formula, space group, case, theory, remark, result, experiment
CaV2O5, P21/m, "Cl substituting for O (next to 3 V), 1 in 20", MS-B86bl, doubtful, theoretical widest gap near the Fermi level 0.370 eV, -
rock-salt PbSe, Fm-3m, "Hf substituting for Pb, 3.7% Hf", LDA, -, theoretical widest gap near the Fermi level 0.587 eV; theoretical gap between filled and empty levels 0.000 eV, "undoped PbSe (halite, Fm-3m): band gap = 0.27 eV"
ordered Ba₀.₂₅Sr₀.₇₅S, "P4/mmm, No. 123", -, PBEsol, -, theoretical widest gap near the Fermi level 2.141 eV; theoretical gap between filled and empty levels 2.141 eV, -
scheelite HfGeO₄, -, -, HSE06, -, theoretical widest gap near the Fermi level 6.231 eV; theoretical gap between filled and empty levels 6.231 eV, -
NiC₄N₆, "P4₂/mnm, No. 136", -, HSE06, -, theoretical widest gap near the Fermi level 4.291 eV; theoretical gap between filled and empty levels 4.291 eV; largest spin moment on one atom 1.715 μB, "NiC4N6 (Pnnm): ordered moment = 2.21 μB (for Ni, neutron powder diffraction)"
molybdite (MoO₃), -, "Ag substituting for Mo, 12.5% Ag substitution", DD-r2SCANH, doubtful, theoretical widest gap near the Fermi level 1.588 eV, "undoped MoO3 (orthorhombic layered, Pnma): band gap = 3.0 eV"
orthorhombic CdP₂, -, "Al substituting for Cd, 1-in-8 replacement", LDA, -, theoretical widest gap near the Fermi level 1.154 eV; theoretical gap between filled and empty levels 0.000 eV, "undoped CdP2 (P43212): band gap = 2.02 eV (single crystal, 293 K)"
La₂Ti₂SiO₉, "C2/m, No. 12", -, GW (G0W0 from r2SCAN), -, theoretical widest gap near the Fermi level 4.678 eV; theoretical gap between filled and empty levels 4.678 eV, -
Sc₆InN₇, "R-3, No. 148", "neutral O in an interstitial position, 28-atom supercell", M06-SX, -, theoretical widest gap near the Fermi level 2.483 eV; theoretical gap between filled and empty levels 2.483 eV, -
In2Si2O7, Fd-3m, "Ga substituting for In, 1 in 8", HSE06, -, theoretical widest gap near the Fermi level 3.581 eV; theoretical gap between filled and empty levels 3.581 eV, -
In₂AlAs₂Sb, "Cm, No. 8", -, r2SCAN, -, theoretical widest gap near the Fermi level 0.487 eV; theoretical gap between filled and empty levels 0.487 eV, -
Pb₃Zn₂S₅, "Cm, No. 8", "neutral Pb vacancy (site 3 of 3), 30-atom supercell", HSE06, -, theoretical widest gap near the Fermi level 1.848 eV; theoretical gap between filled and empty levels 0.000 eV, -